Simulation summary

zincblende mercury(II) selenide; MS2; longitudinal wave velocity v_l: 2.92 km s⁻¹; transverse sound velocity v_t: 1.29 km s⁻¹; Debye temperature: 139 K [measured: Debye temperature = 151 K (from elastic constants, 10 MHz pulse-echo elastic constants)]
LiFePO4 (Pnma); HSEsol; electronic part of the relative permittivity (ε_el): 2.97
CsNO3 (P31); DFT (PBEsol); formation energy: -1.12 eV atom⁻¹ [measured: formation enthalpy = -506.1 kJ/mol, or -1.049 eV/atom (298.15 K, National Bureau of Standards evaluation of thermochemical measurements)]
roquesite (copper indium disulfide), structure from r2SCAN relaxation; LC-ωPBE; calculated bandgap energy: 5.90 eV [measured: band gap = 1.5 eV (chalcopyrite)]
GdFeO3-type barium zirconium trisulfide; r2SCANh; formation energy: -2.18 eV atom⁻¹
beta-NaFeO2-type lithium indium disulfide; B3LYP; length of lattice vector a: 7.015 angstrom; unit cell dimension b: 8.182 angstrom; cell length c: 6.622 angstrom [measured: a = 6.874, b = 8.033, c = 6.462 Å (orthorhombic wurtzite-type (beta-NaFeO2 type), Pna21 setting, X-ray diffraction, on the paper's own axes)]
defect chalcopyrite zinc selenogallate (I-4), structure from r2SCAN relaxation; LC-ωPBE; calculated bandgap energy: 7.05 eV [measured: band gap = 2.2 eV (defect chalcopyrite, 298 K, approximate)]
Ti2GaN (P63/mmc); HSEsol; length of lattice vector a: 2.957 angstrom; cell length c: 13.178 angstrom [measured: a = 3.003 Å (hexagonal)]
hcp osmium; DFT (r2SCAN); V/N: 14.0 A^3/atom [measured: volume = 13.99 Å³/atom (diffraction)]
cubic praseodymium hexaboride (Pm-3m); PBE0; V/N: 10.1 A^3/atom [measured: volume = 10.00 Å³/atom (diffraction)]
Ba2GaSe4 (P21/c); DFT (r2SCAN); formation energy: -1.69 eV atom⁻¹
rutile iron difluoride (P42/mnm); HSE06+D3 (remark: D3 may have made this false); formation energy: -2.62 eV atom⁻¹ [measured: formation enthalpy = -744 kJ/mol, or -2.57 eV/atom]
monoclinic Al3H3Mn2O14Si3 (P21/m); DFT (r2SCAN); length of lattice vector a: 8.642 angstrom; unit cell dimension b: 5.744 angstrom; cell length c: 9.680 angstrom; β angle: 109.19 °
ReO3-type scandium(III) fluoride; r2SCAN0; isotropic shear modulus: 45.4 GPa; isotropic modulus of elasticity E: 119 GPa; orientation-averaged Poisson's ratio: 0.307; C11: 269 GPa; C12: 19.5 GPa; C13: 19.5 GPa
monoclinic lithium trivanadate (P21/m); RPBE; V/N: 12.6 A^3/atom [measured: volume = 11.48 Å³/atom (diffraction)]
α-quartz-type GaAsO4 (P3121); BEEF-vdW; bulk elastic modulus: 38 GPa
orthorhombic CsLu7S11 (Cmce); HSE06+D3; V/N: 24.4 A^3/atom [measured: volume = 25.13 Å³/atom (293 K, diffraction)]
hexagonal BBi3O9Te (P63); SCAN; calculated smallest direct gap: 3.24 eV
hauerite (manganese disulphide) (Pa-3); r2SCAN+rVV10 (remark: in its own antiferromagnetic order); magnetization M: 0.00 Bohr magnetons per atom
tetragonal ytterbium vanadate (I41/amd); DFT (PBEsol); formation energy: -2.78 eV atom⁻¹
orthorhombic OsB2 (Pmmn); r2SCAN0; formation energy: -0.31 eV atom⁻¹
magnetite (Fe3O4) (Fd-3m); r2SCAN+U; V/N: 10.7 A^3/atom [measured: volume = 10.60 Å³/atom (298 K, diffraction)]
gillespite (BaFeO10Si4); AM05, Reuss's bound, as under hydrostatic pressure; bulk elastic modulus: 80 GPa [measured: bulk modulus = 62 GPa (gillespite I (tetragonal), single crystal, isothermal, static compression)]
schafarzikite (FeO4Sb2); PBE+D3 (remark: D3 may have made this false); formation energy: -1.21 eV atom⁻¹